According to MACE-MPA-0 (machine-learned potential), tetragonal NbCoGe (niobium cobalt germanide) in P4/nmm has a polycrystalline shear modulus in the Voigt-Reuss-Hill approximation of 57.35 GPa, a Hill-averaged Young's modulus of 156.1 GPa, a C11 of 243.2 GPa, a C12 of 119.8 GPa, a C13 of 179.9 GPa and a C33 of 278.4 GPa.
According to LDA, rhombohedral In3Al4P6As in R3m has a hole effective mass mh* harmonically averaged over directions of 0.271 m_0.
According to SevenNet-l3i5 (machine-learned potential), cubic Laves phase SrPd2 has a formation enthalpy of -0.65 eV atom⁻¹.
At the OFR2 level, tetragonal intermetallic La3RuZn2 in P4/mmm shows a V/N of 24.3 A^3/atom.
At the r²SCAN level, monoclinic CdCuVO4 (cadmium copper vanadium oxide) in Cm shows a net magnetization of 0.17 μB/atom.
According to r²SCAN, MnSiO3 in R-3 has a calculated band gap of 3.59 eV.
According to HSE, cubic Ni2SiO4 in Fd-3m has a unit-cell edge length a of 8.047 angstrom, a mass per unit volume of 5.341 g/cm^3, a mean NN distance of 1.771 angstrom and an average distance from Si to its 4 nearest neighbors of 1.655 angstrom. When it is measured, a = 8.043 Å (γ (spinel), 296 K, X-ray diffraction) and the density is 5.35 g/cm³ (spinel, 298 K, X-ray).
According to MACE-MPA-0 (machine-learned potential), orthorhombic ordered TaMo0.5W1.5 in Cmmm has a formation enthalpy of -0.06 eV atom⁻¹.
According to r2SCAN+SOC, triclinic Ag4Zn2Si2Se3S5 in P1 has a calculated band gap of 1.92 eV.
According to HSE, orthorhombic KLi2F3 (potassium lithium fluoride) in Immm ((010)-plane biaxial strain: +1.6%) has a maximum first-shell K–neighbour separation r_max of 3.529 angstrom and an out-of-plane strain ε⊥ for the (010) orientation of -1.480 %.
According to r²SCAN, rhombohedral Ra4AsP3H4 in R3m (remark: doubtful) has a direction-averaged optical dielectric constant of 5.665 and a n∞ (orientational average) of 2.380.
According to r2SCANh, rock-salt AlN (under biaxial strain of +2.4% in the (001) plane, other dimensions fixed) has a calculated band gap of 5.58 eV. As measured, unstrained AlN (hexagonal) has a band gap of 6.2 eV (300 K, direct).
According to N12, orthorhombic Ba2Tl2O5 (barium thallium oxide) in Ima2 ((001)-plane biaxial strain: +2.4%) has a lowest optical-branch frequency at the BZ center (negative for an imaginary mode) of -270.1 cm-1.
At the HSE06+D3(BJ) level, rhombohedral InGa3Te2Se2 in R3m ((0001)-plane biaxial strain: -0.5%) shows a calculated Eg (direct) of 0.927 eV, an elastic strain energy of 0.433 meV per atom and a half-trace of the in-plane stress tensor (compression negative) of -0.519 GPa.
According to HSE, orthorhombic intermetallic ZrTa3Al2 in Fmm2 has an electronic density of states near the Fermi level (within about 0.2 eV) of 0.383 states/eV per atom.
According to OFR2, Al2GaP3 in R3 has a formation enthalpy of -0.59 eV atom⁻¹.
According to PET-MAD-S 1.6 (machine-learned potential), rhombohedral Cd2HgZnTe4 (cadmium mercury zinc telluride) in R3m has a bulk modulus K of 40 GPa.
At the LDA level, orthorhombic intermetallic CoNiAgIr in Pmm2 (uniaxially strained by +1% along [010]) shows a net magnetization of 0.64 μB/atom.
At the r²SCAN level, Lu2OSeF2 in R-3m (+2% biaxial strain in the (11-20) plane, other dimensions held) (remark: doubtful: two programs disagree under PBEsol) shows an elastic strain energy of 9.714 meV per atom.
According to LAK, rhombohedral intermetallic BaLa2Ni in R3m has an electronic density of states near the Fermi level (within about 0.2 eV) of 1.160 states/eV per atom and an average band velocity magnitude at EF of 2.009 10⁵ m/s.
According to r²SCAN, cubic intermetallic TiVZn4 in F-43m (remark: not the ground state) has a mass per unit volume of 6.911 g/cm^3, a mean NN distance of 2.624 angstrom, a unit-cell edge length a of 7.023 angstrom and a mean V-site bond distance (CN = 16) of 2.944 angstrom.
At the DD-RSH-CAM level, K2CdSiSe4 in I-42m shows a calculated band gap of 4.02 eV.
According to HSE, tetragonal Hg2BC2 in I4/mmm has a lowest optical-branch frequency at the BZ center (negative for an imaginary mode) of 48.52 cm-1.
At the HSE12 level, Ti3RuNiCu in P4mm shows a calculated band gap of 0.00 eV.
According to LDA, MgCdZn2S4 in R3m (-3.6% uniaxial strain along [11-20]) has an elastic strain energy of 5.840 meV per atom and a uniaxial stress (tension positive) of -2.539 GPa.
At the r²SCAN level, tetragonal intermetallic Ta2MoRh in P4/mmm shows a V/N of 16.3 A^3/atom.
According to GGA-PBEsol, trigonal CaFe2As2 (calcium iron arsenide) in P-3m1 (remark: not the ground state) has an electronic density of states near the Fermi level (within about 0.2 eV) of 1.092 states/eV per atom, a DOS spin polarization near EF of -52.72 % and a largest on-site spin moment of 1.519 Bohr magnetons. Experiment gives CaFe2As2 (orthorhombic low-temperature phase, Fmmm) an ordered moment of 0.8 μB (single crystal, for Fe, neutron diffraction).
At the GGA-PBEsol level, monoclinic Zn2Pb2SeS3 in Pm shows a V/N of 24.1 A^3/atom.
At the GFN1-xTB (tight binding) level, zinc-blende BeSe (pressure: 20 GPa) shows a V/N of 14.5 A^3/atom.
According to r²SCAN, tetragonal intermetallic NiAu in P4/nmm (pressure: 8 GPa) (remark: without LO-TO splitting) has a highest Γ-point phonon frequency of 261 cm-1.
At the HSE06+D3(BJ) level, monoclinic MgSnO3 (magnesium tin oxide) in P21/m (remark: without LO-TO splitting) shows a highest Γ-point phonon frequency of 793 cm-1.
At the LDA level, A15 Mo3Al in Pm-3n shows a V/N of 14.6 A^3/atom.